DFT (LDA) gives LiNbO3-type LiTaO3 a mean atomic volume of 10.2 Å³ per atom. In experiments on it, the volume is 10.57 Å³/atom (293 K, diffraction).
DFT-HSE06 predicts that Bi3Sb5 (R3m) has a calculated Eg of 0.00 eV.
DFT-PBEsol gives Ag5CuSn2 (Pmm2) (-3% biaxial strain in the (001) plane) an average DOS within approximately ±0.2 eV of the Fermi level of 0.275 states/eV per atom and a mean in-plane stress σ∥ (positive = tensile) of -3.530 GPa.
DFT-PBEsol predicts that ordered Al0.75In0.25N (Cm) (uniaxial [010] strain of +0.75%) has a calculated Eg (direct) of 2.244 eV.
PET-OMAD-S (machine-learned potential) gives ordered Mg0.5Zn0.5S0.25Te0.75 (Pm) a formation energy per atom of -0.64 eV/atom.
PET-OMat-S (machine-learned potential) gives YB3O6 (Ibam) ((100) plane strained biaxially by -2.4%) a mean atomic volume of 9.7 Å³ per atom.
PET-OMat-S (machine-learned potential) predicts that Cd3Pr (R-3m) ((0001) plane strained biaxially by +2%) has an E_strained − E_unstrained of 5.089 meV/atom and a mean in-plane stress σ∥ (positive = tensile) of 1.622 GPa.
DFT-r2SCAN gives TiSn3S8 (R-3m) (remark: doubtful) a hole effective mass mh* harmonically averaged over directions of 0.984 m_e.